Computed values

Task: estimate the HSE06 hybrid DFT result for Heusler TiCo2Al (Fm-3m) (remark: doubtful).
Answer: magnetization M 0.2 μB/atom
In experiments on it, the net moment is 0.185 μB/atom.

Q: What does r2SCAN meta-GGA give for VPb2Br6 (C2/m)?
A: The magnetization M is 0.3 μB/atom.

Task: estimate the DD-RSH-CAM result for AlCrO2Cl2 (Pmm2).
Answer: magnetization M 0.5 μB/atom

Q: What does r²SCAN+rVV10 give for CuNiO2 (C2/m) (+1% biaxial strain in the (001) plane) (remark: doubtful)?
A: The magnetization M is 0.2 μB/atom.

Task: estimate the r2SCAN meta-GGA result for BaMnNiAs2 (F222) (remark: doubtful).
Answer: magnetization M 0.6 μB/atom

Task: estimate the DFT (PBEsol) result for Heusler FeCo2Ge (Fm-3m) (+0.8% uniaxial strain along [111]).
Answer: magnetization M 1.4 μB/atom
Measurements on unstrained FeCo2Ge (full-Heusler, Fm-3m) find a saturation moment per atom of 1.385 μB.

Q: What does HSE06 hybrid DFT give for MnAu2 (I4/mmm) (on the lattice of TiAu2)?
A: The magnetization M is 1.4 μB/atom.
As measured, unstrained MnAu2 (tetragonal, I4/mmm) has a saturation moment per atom of 1.16 μB (in a saturating field, field-induced ferromagnetic state, extrapolated to infinite field and 0 K, magnetization).

Q: What does mBEEF give for ErInCu4 (F-43m) (on the lattice of ErAuCu4)?
A: The magnetization M is 0.5 μB/atom.

Q: What does r2SCAN meta-GGA give for VF2Cl2 (P2/c) (at 6 GPa)?
A: The magnetization M is 0.2 μB/atom.

Q: What does r2SCAN meta-GGA give for MnNi2CuN (P4/mmm) (remark: not the ground state)?
A: The magnetization M is 0.8 μB/atom.

Task: estimate the PBEsol+SOC result for L21 TiCo2Si.
Answer: magnetization M 0.5 μB/atom
In experiments on it, the saturation moment per atom is 0.49 μB (L2_1 Heusler, 5 K, SQUID magnetometry).

Q: What does r2SCAN meta-GGA give for Ti2CoGe (F-43m)?
A: The magnetization M is 0.8 μB/atom.

Task: estimate the HSE06 hybrid DFT result for MnGaGe (P4/nmm) (-1.6% uniaxial strain along [100]).
Answer: magnetization M 1.3 μB/atom
Measurements on unstrained MnGaGe (P4/nmm) find a saturation moment per atom of 0.5533 μB (4.2 K, saturation magnetization).

Q: What does r2SCAN meta-GGA give for Ni5Si (Cmmm)?
A: The magnetization M is 0.3 μB/atom.

Task: estimate the TPSS result for alpha-Sr2VO4 (I4/mmm).
Answer: magnetization M 0.1 μB/atom

Q: What does r²SCAN+rVV10 give for CoTaO3 (R-3) (on the lattice of CoVO3)?
A: The magnetization M is 0.4 μB/atom.